Computed values

crystal	space group	case	functional	remark	result	experiment
RbAuC2N2	R-3	+1.6% biaxial strain in the (0001) plane	PBE	-	V/N 27.8 A^3/atom	unstrained RbAuC2N2 (C2/c): volume 22.07 Å³/atom (diffraction)
ordered YSc0.5Al0.5N2	R3m	-	PBE	doubtful: the gap is so narrow that the bands may be inverted	hole conductivity effective mass (directional harmonic mean) 0.417 m_0	-
In3PAs2	P3m1	-	r2SCAN+rVV10	-	bulk modulus 64 GPa	-
FeCr5Se3Te3	P3m1	-0.5% biaxial strain in the (0001) plane	PBEsol	-	relative change in the (0001) interplanar spacing 0.446 %	-
SnMg3S2Te2	P4/mmm	-	r²SCAN	-	ΔE_f -0.93 eV/atom	-
ordered Zr0.25Ti0.75O2	C222	-	GW (G0W0@PBE)	-	calculated energy band gap 3.68 eV	-
Cd3SeTe2	P3m1	-1.2% uniaxial strain along [0001]	LDA	-	strain energy E_s 0.861 meV atom⁻¹; uniaxial stress σ (positive in tension) -0.659 GPa	-
ordered Ga0.25Al0.75P	Pmm2	-	PBEsol	-	V/N 19.6 A^3/atom	-
CuAlTe2 (copper aluminum telluride)	-	ultrathin sheet, +3% uniaxial strain in its plane, at right angles to a shortest lattice vector	PBEsol	-	⟨d_NN⟩ 2.650 angstrom; thickness between the outermost atoms 3.382 angstrom; minimum first-shell distance around Al 2.649 angstrom; first-shell Al bond distance (max.) 2.904 angstrom; transverse in-plane strain ε_trans 0.031 %	-
Mg3BeS3Se	R3m	-	PBEsol	-	V/N 21.2 A^3/atom	-
ordered Sc0.5In0.5N	R-3m	-0.75% biaxial strain in the (0001) plane	WC	-	V/N 11.7 A^3/atom	-
ZrSn3O8 (zirconium tin oxide)	P2	-	PBE	-	Sn-site bond distance averaged over the first neighbor shell 2.167 angstrom	-